{"compound": "CsCl-type CaHg", "method": "DFT (PBEsol)", "volume [Å³ per atom]": 25.8}
{"compound": "VMn", "space_group": "Pm-3m", "method": "WC", "mean Fermi velocity [10⁵ m/s]": 4.999}
{"compound": "monoclinic Gd₂Cu₉Mn₃P₇", "space_group": "Pm", "method": "PBE+U", "magnetic moment [μB per atom]": 0.46}
{"compound": "tetragonal Ba₂ScTaO₆", "space_group": "P4/mmm", "method": "SevenNet-l3i5 (machine-learned potential)", "remark": "without LO-TO splitting", "highest zone-center phonon [cm⁻¹]": 716}
{"compound": "monoclinic Hf₃Ta₅Si₈", "space_group": "Pm", "method": "WC", "volume [Å³ per atom]": 15.7}
{"compound": "wurtzite MgTe", "space_group": "P6₃mc", "system": "(0001) in-plane biaxial strain of +1%", "method": "GW (G₀W₀@PBE)", "calculated band gap [eV]": 3.44, "lab value": "unstrained MgTe (β, wurtzite, P63mc): band gap 3.49 eV (direct)"}
{"compound": "cubic TiF", "space_group": "F4̄3m", "system": "at a pressure of 10 GPa", "method": "DFT (PBE)", "density of states within about 0.2 eV of the Fermi level [states/eV per atom]": 1.313, "mean Fermi velocity [10⁵ m/s]": 2.254}
{"compound": "trigonal GaAl₂As₂P", "space_group": "P3m1", "method": "DFT (PBEsol)", "shear modulus (Hill average) [GPa]": 42.84, "Young's modulus (Hill average) [GPa]": 108.2, "elastic constant C11 [GPa]": 141.7, "elastic constant C12 [GPa]": 48.07, "elastic constant C13 [GPa]": 38.87}
{"compound": "rutile FeF₂", "space_group": "P4₂/mnm", "system": "sheared by +1.12% between the [110] and [001] axes", "method": "HSE06 hybrid DFT", "magnetic moment [μB per atom]": 0.00, "lab value": "FeF2 (amorphous): saturation moment per atom 1.3 μB (film, approximate; saturated at high field, below 21 K, magnetization)"}
{"compound": "trigonal MgCdS₂", "space_group": "P3m1", "method": "HSE06@PBE", "calculated smallest direct gap [eV]": 2.843}
{"compound": "trigonal HgZn₃Se₄", "space_group": "P3m1", "method": "DFT (PBEsol)", "calculated band gap [eV]": 0.19}
{"compound": "Cd2NiH4", "space_group": "Cmmm", "method": "PET-OMat-S (machine-learned potential)", "volume [Å³ per atom]": 10.6}
{"compound": "wurtzite CdS", "space_group": "P6₃mc", "method": "SevenNet-l3i5 (machine-learned potential)", "volume [Å³ per atom]": 26.2, "lab value": "volume 25.12 Å³/atom (diffraction)"}
{"compound": "monoclinic CuAsBr₄", "space_group": "C2/m", "method": "HSE06+D3(BJ)", "calculated band gap [eV]": 1.45}
{"compound": "ζ′-Au₅Sn", "system": "(101̄0) in-plane biaxial strain of +0.8%", "method": "r2SCAN meta-GGA", "volume [Å³ per atom]": 18.5, "lab value": "unstrained Au5Sn (R32): volume 17.88 Å³/atom (diffraction)"}
{"compound": "2H-CuGaO2", "space_group": "P63/mmc", "system": "+1.6% biaxial strain in the (0001) plane, other dimensions held", "method": "GLLB-SC", "calculated smallest direct gap [eV]": 2.518, "lab value": "CuGaO2 (Pna21): optical gap 1.47 eV (at an unstated temperature, by diffuse reflectance, on a powder)"}
{"compound": "cubic Mn₃NiN", "space_group": "Pm3̄m", "system": "-0.75% axial strain in the [001] direction", "method": "DFT (PBE)", "calculated band gap [eV]": 0.00}
{"compound": "orthorhombic KNaGeAs₂", "space_group": "Ima2", "method": "DFT-LDA", "volume [Å³ per atom]": 26.8}
{"compound": "HfMoWTiO8", "space_group": "Pmmm", "system": "-2% biaxial strain in the (100) plane", "method": "DFT (PBE)", "mean in-plane stress, positive in tension [GPa]": -4.245}
{"compound": "MgZn3O4", "space_group": "P3m1", "system": "-3% uniaxial strain along [0001], other dimensions held", "method": "rigid-ion Morse (force field)", "energy relative to the unstrained cell [meV/atom]": 5.161, "uniaxial stress, positive in tension [GPa]": -4.576}
{"compound": "tetragonal RuFe₂Pd", "space_group": "P4/mmm", "method": "DFT (PBE)", "remark": "doubtful", "magnetic moment [μB per atom]": 0.00}
{"compound": "rock-salt ScN", "space_group": "Fm3̄m", "system": "at a pressure of 5 GPa", "method": "r2SCAN meta-GGA", "lattice constant a [Å]": 4.476, "density [g/cm³]": 4.366, "mean distance to the nearest neighbour [Å]": 2.238, "shortest distance from N to its first shell of neighbours [Å]": 2.238, "longest distance from N to its first shell of neighbours [Å]": 2.238, "change in volume [%]": -2.222, "lab value": "ScN (cubic, Fm-3m) at ambient pressure: density 4.21 g/cm³ (theoretical (fully dense) density); ScN (rocksalt, Fm-3m) at ambient pressure: a = 4.502 Å"}
{"compound": "cubic Ni", "space_group": "Fm3̄m", "method": "DFT (PBE)", "bulk modulus [GPa]": 195, "lab value": "bulk modulus 186 GPa (isothermal)"}
{"compound": "tetragonal WGeSi", "space_group": "P4mm", "method": "MACE-MPA-0 (machine-learned potential)", "formation energy [eV per atom]": -0.14}